F6 Rb1 U1 (R-3) by PBEsol+SOC => largest atomic spin magnetic moment 0.840 μB, maximum absolute local orbital moment 0.955 μB
chromium phosphide (I4₁md), on the lattice of VP by PBEsol+DMFT => largest paramagnetic-state d-shell local moment at long times 0.609 μB, instantaneous d-shell moment (maximum over sites) 2.038 μB, quasiparticle mass renormalization 1.589
Pd4Au5 (C2/m) by DFT (r2SCAN) => reflectance R at λ = 589 nm 61.41 %, imaginary refractive index (193 nm) 1.514
Co1 Fe1 Mn1 Pt1 (Imm2) by DFT-LDA => average DOS within approximately ±0.4 eV of the Fermi level 1.466 states/eV per atom, largest atomic spin magnetic moment 2.090 μB
I4 In1 O12 Rb1 (C2) by DFT (PBEsol) => average volume per atom 17.0 A^3/atom
Ni2Co3Pd2 (C2/m) by DFT (PBEsol) => mean bond length between the Ni site and its 12 nearest neighbours 2.530 angstrom
Ca1 O3 Pt1 (P6₃mc) by RPA@r2SCAN => formation energy from the elements -1.50 eV atom⁻¹
rock-salt indium phosphide (Fm-3m), -1% biaxial strain in the (001) plane by AM05 => average volume per atom 20.4 A^3/atom; vs experiment: unstrained InP (F-43m): volume = 25.27 Å³/atom (diffraction)
Pd8Tl (I4/mmm), on the lattice of Pd8Al by DFT (PBEsol) => calculated band-gap energy 0.00 eV
PdRu5Ge3 (Amm2) by DFT-LDA => formation energy from the elements -0.01 eV atom⁻¹
TiTa4Fe5 (P4/mmm) by PET-OMat-S (machine-learned potential) => lowest zone-center optical phonon frequency (negative if imaginary) 45.59 cm⁻¹
O2 Sc6 Ti1 Zr1 (Cm) by DFT (PBEsol) => θ_D^el 444.2 K
Al1 Ba2 P1 Sn1 (P2₁/m) by DFT (r2SCAN) => ρ_calc 4.234 g/cc, mean nearest-neighbour distance 2.720 angstrom, cell parameter a 7.976 angstrom, cell length b 4.609 angstrom, c-axis lattice parameter 10.11 angstrom, conventional unit-cell parameter β 107.6 degrees
rutile vanadium dioxide by DFT (r2SCAN) => incompressibility 246 GPa; vs experiment: VO2 (monoclinic M1, P21/c): bulk modulus = 194 GPa (single crystal, 300 K, single-crystal XRD equation of state)
Cr5Rh (P4/mmm) by DFT (r2SCAN) (remark: doubtful) => average volume per atom 13.2 A^3/atom
B2 Ba1 Na2 O6 Sr1 (Cm), +2% biaxial strain in the (100) plane by DFT (r2SCAN) => average volume per atom 13.2 A^3/atom